formula & symmetry & case & functional & remark & result & experimental value \\
\hline
rutile SnO2 & P42/mnm & uniaxially strained by +1.2% along [001] & rigid-ion Morse (force field) & - & volume 12.0 Å^3/atom & unstrained SnO2 (P42/mnm): volume 11.92 Å³/atom (diffraction) \\
Ba2PdSe & R-3m & - & PET-OMat-S (machine-learned potential) & - & Hill shear modulus 16.58 GPa; modulus of elasticity (Hill average) 42.03 GPa; elastic stiffness coefficient c11 50.61 GPa; elastic stiffness coefficient c12 16.99 GPa; elastic stiffness coefficient c13 21.96 GPa; elastic stiffness coefficient c33 48.57 GPa & - \\
Ag2CdSnS4 & Pm & +1.5% uniaxial strain along [100] & PET-OMat-S (machine-learned potential) & - & wavenumber of the lowest-lying optical phonon at the Brillouin zone centre (negative if imaginary) 27.11 1/cm & - \\
PtPdSi & F-43m & - & DFT (r2SCAN) & - & lattice constant a 5.694 Å; mass per unit volume 11.86 g cm⁻³; nearest-neighbor distance averaged over all atoms 2.466 Å & - \\
K2Sn2TeSe5 & P1 & - & GW (G0W0 from PBE) & - & theoretical E_g^dir 2.171 eV & - \\
K4H2ClBr & P2/m & (001) in-plane biaxial strain of -1.5% & PBEsol+D3 & - & volume 26.8 Å^3/atom & - \\
La3Al & Pm-3m & - & DFT (PBEsol) & doubtful & mean Fermi speed 3.055 10⁵ m/s & - \\
Ba2LaTaO6 & C2/m & -3% (001) biaxial strain, out-of-plane dimension fixed & DFT (LDA) & - & total energy per atom referenced to zero strain 28.67 meV atom⁻¹; average in-plane stress (tensile positive) -10.14 GPa & - \\